With r²SCAN, we obtain for tetragonal Zn3LiBa4Ge4 [I-42m] a formation energy from the elements of -0.56 eV atom⁻¹.

With PET-OMat-S+D3(BJ) (machine-learned potential), we obtain for rhombohedral ordered Cd0.25Zn0.75S0.75Se0.25 [R3m] a formation energy from the elements of -0.76 eV atom⁻¹.

Calculations on tetragonal Ga2Ir2Y [I4/mmm] with GGA-PBEsol yield a formation energy from the elements of -0.69 eV atom⁻¹.

With r²SCAN, we obtain for cubic MgCa3Te4 [P-43m] a formation energy from the elements of -1.47 eV atom⁻¹.

With LDA, we obtain for monoclinic Tl3La3Se2STe3 [Cm] a formation energy from the elements of -1.25 eV atom⁻¹.

Calculations on hexagonal BiCu2Ca2As [P-6m2] with LDA yield a formation energy from the elements of -0.65 eV atom⁻¹.

With LDA, we obtain for orthorhombic In2IrLa [Cmcm] (remark: doubtful: it includes the strain energy of another functional's geometry) a formation energy from the elements of -0.60 eV atom⁻¹.

Calculations on monoclinic AlRhBr6 [C2] with vdW-DF3-opt2 (remark: doubtful: it includes the strain energy of another functional's geometry) yield a formation energy from the elements of -1.07 eV atom⁻¹.

Calculations on WPt3 [P4/mmm] with optB88-vdW (remark: doubtful: it includes the strain energy of another functional's geometry) yield a formation energy from the elements of -0.21 eV atom⁻¹.

Calculations on orthorhombic W2CrV3 [Amm2] with GGA-PBEsol yield a formation energy from the elements of -0.06 eV atom⁻¹.

Calculations on cubic TcRbF6 [Fm-3m] with AM05 yield a formation energy from the elements of -2.34 eV atom⁻¹.

Calculations on monoclinic Ag5Ba2SbSe5S [Cm] with r²SCAN yield a formation energy from the elements of -0.82 eV atom⁻¹.

With MACE-MPA-0 (machine-learned potential), we obtain for FeNiAl2 [P4/mmm] a formation energy from the elements of -0.52 eV atom⁻¹. As measured, AlFe0.5Ni0.5 (alloy, Pm-3m) has a formation enthalpy of -89 kJ/mol, or -0.4612 eV/atom (high-temperature direct synthesis calorimetry).

With r²SCAN, we obtain for tetragonal BiNaOTe [P4/nmm] a formation energy from the elements of -0.87 eV atom⁻¹.

With rVV10, we obtain for triclinic MnCaBrCl5 [P1] a formation energy from the elements of -1.60 eV atom⁻¹.

With r²SCAN+rVV10, we obtain for monoclinic calcium chloride iodide [C2/m] a formation energy from the elements of -2.44 eV atom⁻¹.

With PET-OMat-S (machine-learned potential), we obtain for rhombohedral Ga4InN2As3 [R3m] a formation energy from the elements of -0.10 eV atom⁻¹.

With PET-OMat-S (machine-learned potential), we obtain for tetragonal GaPt2Ti2Sb [I-42d] a formation energy from the elements of -0.84 eV atom⁻¹.

Calculations on tetragonal Al6VHf [P4/mmm] with PET-MAD-S 1.6 (machine-learned potential) yield a formation energy from the elements of -0.36 eV atom⁻¹.

Calculations on Y3AlN [Pm-3m] with PET-OMAD-S (machine-learned potential) yield a formation energy from the elements of -1.02 eV atom⁻¹.

With r²SCAN, we obtain for trigonal Pt2LaSrSb2 [P-3m1] a formation energy from the elements of -1.23 eV atom⁻¹.

Calculations on Be2Ge2P3Sb [C2] with r²SCAN yield a formation energy from the elements of -0.21 eV atom⁻¹.

With vdW-DF2, we obtain for hexagonal V2Ta3CN4 [P-6m2] (remark: doubtful: it includes the strain energy of another functional's geometry) a formation energy from the elements of -1.02 eV atom⁻¹.

With GGA-PBEsol, we obtain for LuZrN2 [R-3m] a formation energy from the elements of -1.96 eV atom⁻¹.

Calculations on tetragonal Co3Ni2Rh [P4/mmm] with MACE-MPA-0 (machine-learned potential) yield a formation energy from the elements of 0.06 eV atom⁻¹.

Calculations on orthorhombic GaAu3Ca2 [Pmm2] with OFR2 yield a formation energy from the elements of -0.70 eV atom⁻¹.

With HSE06, we obtain for tetragonal lanthanum orthoantimonate [I4_1/a] a formation energy from the elements of -2.38 eV atom⁻¹.

With GGA-PBEsol, we obtain for orthorhombic Hg2Cd5S6Se [Imm2] a formation energy from the elements of -0.51 eV atom⁻¹.

With PET-OMat-S (machine-learned potential), we obtain for hexagonal Ti4C2SbTe [P-6m2] a formation energy from the elements of -0.74 eV atom⁻¹.

With optB88-vdW, we obtain for rhombohedral PbHgCl6 [R-3] a formation energy from the elements of -0.81 eV atom⁻¹.

Calculations on rhombohedral InRbS2 [R-3m] with HSE06 (remark: doubtful: it includes the strain energy of another functional's geometry) yield a formation energy from the elements of -0.96 eV atom⁻¹.

With r²SCAN, we obtain for rhombohedral MgBa2B2O6 [R-3m] a formation energy from the elements of -3.02 eV atom⁻¹.